First-principles data

As measured, C2H6Cl5TaTe (Cmc21) has a volume of 17.25 Å³/atom (100 K, diffraction). We ran SevenNet-0+D3(BJ) (machine-learned potential) on C2H6Cl5TaTe in No. 36 and found that its volume is 17 Å3/atom.

We ran SevenNet-0 (machine-learned potential) on PdPt2Ni8 in No. 12 and found that its volume is 12 Å3/atom.

We ran GGA-PBEsol on Sn6SiGe3 in No. 44 (at 1 gigapascals) and found that its volume is 29 Å3/atom.

When Sc8Si4TeSe3 in No. 166 is calculated with GGA-PBEsol, the volume is 20 Å3/atom.

When La2RhIn4Ge2 in I4/mmm is calculated with MACE-MPA-0 (machine-learned potential), the volume is 25 Å3/atom.

When Cu2GaMnSe4 in No. 42 is calculated with CHGNet 0.3.0 (machine-learned potential), the volume is 22 Å3/atom.

We ran MACE-MPA-0 (machine-learned potential) on ScNbMnFe in F-43m and found that its volume is 15 Å3/atom.

We ran r²SCAN+rVV10 on CuSnOS in No. 129 and found that its volume is 20 Å3/atom.